{"compound": "PbSb2O6-type manganese antimonate", "method": "r²SCAN", "volume [Å³/atom]": 12.2, "measured": "volume 12.16 Å³/atom (298 K, diffraction)"}
{"compound": "(150)-oriented MgB surface", "space_group": "Cmcm", "method": "r²SCAN", "work function [eV]": 3.68}
{"compound": "Ba₂CrMoO₆", "space_group": "Fm3̄m", "method": "r²SCAN", "shear modulus [GPa]": 102, "Young's modulus [GPa]": 256}
{"compound": "Ba4Pt3O9", "space_group": "P1", "method": "r2SCAN+rVV10", "shear modulus [GPa]": 44, "Young's modulus [GPa]": 116}
{"compound": "Sr₃MoN₄", "space_group": "Pbca", "method": "r²SCAN", "volume [Å³/atom]": 18.5, "measured": "volume 18.28 Å³/atom (diffraction)"}
{"compound": "YCoC", "space_group": "P4₂/mmc", "method": "r2SCAN+rVV10", "bulk modulus [GPa]": 139}
{"compound": "Sc₃Ir₂Cu", "space_group": "Cmmm", "method": "r²SCAN", "formation energy [eV/atom]": -0.85}
{"compound": "Zn3As2", "space_group": "P42/nmc", "method": "r²SCAN", "net magnetic moment [μB/atom]": 0.00}
{"compound": "Rh16W7TeO48", "space_group": "Fmmm", "method": "r²SCAN", "density [g/cm³]": 8.18, "energy above competing phases [meV/atom]": -1, "cohesive energy [eV/atom]": 5.35}
{"compound": "(112)-oriented Ca₄Sb₂Te surface", "space_group": "I4̄2d", "method": "r2SCAN+rVV10", "surface energy [J/m2]": 0.78}
{"compound": "BeZnSi2P4", "space_group": "I-4", "method": "r²SCAN", "volume [Å³/atom]": 17.8}
{"compound": "(0001)-oriented ZrSn₂ surface", "space_group": "P6₂22", "method": "r²SCAN", "work function [eV]": 3.92}
{"compound": "(100)-oriented Li₂ZnF₄ surface", "space_group": "C2/m", "method": "r²SCAN", "ionization energy [eV]": 8.15}
{"compound": "Ti4Fe", "space_group": "I4/m", "system": "(110) surface", "method": "r²SCAN", "adsorption energy of whole H2O in r2SCAN [eV]": -0.92}
{"compound": "(111)-oriented Be₈Sn₈SbAs₁₂P₃ surface", "space_group": "C2", "method": "r²SCAN", "remark": "may be polar", "surface energy [J/m2]": 0.88}
{"compound": "LiCu₂₄Al₇", "space_group": "Imm2", "method": "r²SCAN", "density [g/cm³]": 7.44, "energy above competing phases [meV/atom]": 1, "cohesive energy [eV/atom]": 3.94, "states at Fermi level [per eV per atom]": 0.28}
{"compound": "Ca₃PbS₄", "space_group": "Pmmm", "method": "optB86b-vdW", "formation energy [eV/atom]": -1.87}
{"compound": "langasite-type La₃Ga₅SnO₁₄", "method": "r²SCAN", "density [g/cm³]": 6.00, "energy above competing phases [meV/atom]": -3, "cohesive energy [eV/atom]": 5.65}
{"compound": "Ba₂LaAg₅Se₆", "space_group": "C2/m", "method": "HSE06", "calculated band gap [eV]": 1.96}
{"compound": "beta-gallium(II) sulfide", "method": "r2SCAN+rVV10", "density [g/cm³]": 3.93, "energy above competing phases [meV/atom]": -91, "cohesive energy [eV/atom]": 3.83, "measured": "density 3.86 g/cm³ (hexagonal (lamellar))"}
{"compound": "Y₄Ga₂N", "space_group": "I4/mmm", "method": "r²SCAN", "net magnetic moment [μB/atom]": 0.00}
{"compound": "ScHf₂N₃", "space_group": "P3̄m1", "method": "r²SCAN", "formation energy [eV/atom]": -2.06}
{"compound": "ordered InSb₀.₇₅As₀.₂₅", "space_group": "I4̄2m", "method": "r2SCAN+rVV10", "adsorption energy of H2O by the try's functional [eV]": -0.79}
{"compound": "BaTa2O6", "space_group": "Pbam", "method": "HSEsol", "calculated least direct gap [eV]": 5.06, "calculated band gap with spin-orbit coupling [eV]": 4.41, "density [g/cm³]": 8.13, "energy above competing phases [meV/atom]": -38, "measured": "BaTa2O6 (hexagonal, P6/mmm): density 7.65 g/cm³ (experimental density); BaTa2O6 (orthorhombic): band gap 4.1 eV; BaTa2O6 (tetragonal, P4/mbm): band gap 3.8 eV"}